According to GGA-PBE, L12 TiPt3 (Pm-3m) has an enthalpy of formation of -0.84 eV/atom. At the GGA-PBEsol level, Cd₄Mg₃SeTe₆ (Cm) (+1% biaxial strain in the (001) plane) shows a V/N of 32.9 Å^3/atom. At the r²SCAN level, ferroselite (FeSe₂) (remark: without LO-TO splitting) shows a highest Γ-point phonon frequency of 318 cm^-1. According to PET-OMat-S (machine-learned potential), CrTaV₂C₄ (C2/m) has a G_H of 163.9 GPa, a Young's modulus E in the Hill approximation of 403.9 GPa, a Poisson's ratio from the Hill-averaged bulk and shear moduli of 0.232, a polycrystalline longitudinal elastic wave velocity v_l of 7.519 km/s, a transverse elastic wave velocity in the polycrystal of 4.443 km/s and a Θ_D (elastic) of 690.3 K. At the GGA-PBE level, TiGe₃O₈ (Cmmm) (remark: doubtful: it includes the strain energy of another functional's geometry) shows an enthalpy of formation of -1.92 eV/atom. At the GGA-PBEsol level, In6WO12 (R-3) (+4.5% biaxial strain in the (0001) plane) shows a V/N of 12.9 Å^3/atom. When unstrained In6WO12 (R-3) is measured, the volume is 12.19 Å³/atom (diffraction). According to GGA-PBE, a sheet of MnBr2 has a ⟨d_NN⟩ of 2.704 Å, an out-of-plane distance between the outermost atoms of 3.020 Å, a lattice parameter a of 3.886 Å and a ⟨d_NN⟩ (Br site, 3-fold coordination) of 2.704 Å. According to r²SCAN+rVV10, L12 AlFe₃ (spins ferromagnetic) (remark: doubtful: it includes the strain energy of another functional's geometry) has an enthalpy of formation of -0.18 eV/atom. When AlFe3 (Fm-3m) is measured, the formation enthalpy is -78 kJ/mol, or -0.202 eV/atom (assessed experimental data). According to rVV10, GaN (P6₃/mmc) (at 3 GPa) has a lattice parameter a of 3.213 Å, a c-axis length of 6.559 Å, a ρ_calc of 4.742 g/cm3, a ⟨d_NN⟩ of 1.855 Å, a shortest N–X distance (X in the first shell) of 1.855 Å and a d_max from N to its first coordination shell of 1.855 Å. When GaN (zincblende, wurtzite) at ambient pressure is measured, the density is 6.1 g/cm³ (300 K). At the GGA-PBEsol level, Si₂GeO₆ (C2) (-1% biaxial strain in the (001) plane) shows a lattice parameter a of 8.569 Å, a lattice parameter b of 4.872 Å, a c-axis length of 5.543 Å, a ρ_calc of 3.226 g/cm3, a ⟨d_NN⟩ of 1.649 Å and a shortest Ge–X distance (X in the first shell) of 1.757 Å. According to GGA-PBE, AuPd₆Fe (P4/mmm) (+1.5% biaxial strain in the (110) plane) has an out-of-plane strain ε_⊥ for the (110) orientation of -1.253 %. According to r²SCAN, ordered Sn₀.₂₅Ge₁.₇₅C (Cm) has a calculated bandgap energy of 0.00 eV. According to GGA-PBEsol, L10 PdCo (+1% biaxial strain in the (001) plane) has a lattice parameter a of 2.655 Å, a c-axis length of 3.648 Å, a ρ_calc of 10.68 g/cm3, a ⟨d_NN⟩ of 2.618 Å, a shortest Pd–X distance (X in the first shell) of 2.618 Å and a d_max from Pd to its first coordination shell of 2.655 Å. According to DFT-LDA, SnGe₇Si₄ (P3m1) (+2% biaxial strain in the (0001) plane) has a calculated bandgap energy of 0.00 eV. According to CHGNet 0.3.0 (machine-learned potential), MoTa₄C₅ (R3̄m) (+1.5% biaxial strain in the (10-10) plane, other dimensions held) has a strain energy of 8.446 meV per atom and an average in-plane stress (tensile positive) of 7.596 GPa. According to r²SCAN, MnKGeO₄ (P2₁) has a net magnetization of 0.00 μ_B/atom. At the PBE+D3(BJ) level, Sn₃HfS₂Se₆ (P3m1) shows a V/N of 24.6 Å^3/atom. According to revPBE, a sheet of PbSe (+0.5% uniaxial strain in its plane, at right angles to a shortest lattice vector) has a calculated smallest valence-to-conduction band gap at the same k-point of 1.269 eV. According to r²SCAN, NiCu (P4/nmm) has a net magnetization of 0.29 μ_B/atom. According to r²SCAN, C15 Pd₂Ca has a N(E) within ~0.2 eV of E_F of 0.495 states/eV per atom. According to HSE06+D3(BJ), zinc blende CdS has a calculated smallest valence-to-conduction band gap at the same k-point of 2.204 eV. As measured, CdS (F-43m) has a band gap of 2.53 eV (zincblende). At the GGA-PBEsol level, TaWCN (Pm) (+3% biaxial strain in the (001) plane) shows a N(E) within ~0.4 eV of E_F of 0.332 states/eV per atom, a strain energy of 42.75 meV per atom and an average in-plane stress (tensile positive) of 20.31 GPa. According to DFT-LDA, Al₂B₂N₃P (P6̄m2) has a calculated smallest valence-to-conduction band gap at the same k-point of 0.700 eV. According to PET-OMAD-S (machine-learned potential), rock salt YAs (Fm3̄m) has a V/N of 23.8 Å^3/atom. As measured, it has a volume of 24.21 Å³/atom (diffraction).